Computed values

Cu2ZnSi0.125Sn0.875S4 (space group Pmn21, #31), random solid solution by r2SCAN meta-GGA → V/N 19.6 A^3/atom
Te2SO7 (space group Pmn21) by r2SCAN+rVV10 → V/N 13.7 A^3/atom [lab value: volume 14.33 Å³/atom (diffraction)]
HfxMo1−xO2 (x = 0.875) (space group P21/c, #14), random solid solution by r2SCAN meta-GGA → V/N 11.4 A^3/atom
Ba4PdP (space group P2/m, #10) by r2SCAN+rVV10 → V/N 48.0 A^3/atom
Ag2MgGeSe4 (space group I-4) by r2SCAN+rVV10 → V/N 25.4 A^3/atom
yavapaiite-type BaSn(PO4)2 by r2SCAN meta-GGA → V/N 14.2 A^3/atom [lab value: volume 14.13 Å³/atom (293 K, diffraction)]
CaxCr1−xO (x = 0.625) (space group Fm-3m, #225), random solid solution by r2SCAN meta-GGA (remark: The cell didn't keep the structure that is given, since it was strained by 5%, so its values are those of a distorted form) → V/N 12.6 A^3/atom
BiCrS3 (space group P21/m) by r2SCAN+rVV10 → V/N 21.9 A^3/atom
CaCr1.5Al0.5O4 (space group Pnma), random alloy by r2SCAN+U → V/N 10.0 A^3/atom
Lu2Ru1.5Ti0.5O7 (space group Fd-3m, #227), random solid solution by r2SCAN meta-GGA → V/N 11.5 A^3/atom
Ba0.9Ca0.1WO4 (space group I41/a), random alloy by r2SCAN meta-GGA → V/N 16.4 A^3/atom
chalcopyrite AgGaSe2 (space group I-42d) by r2SCAN meta-GGA → V/N 24.9 A^3/atom [lab value: volume 24.26 Å³/atom (diffraction)]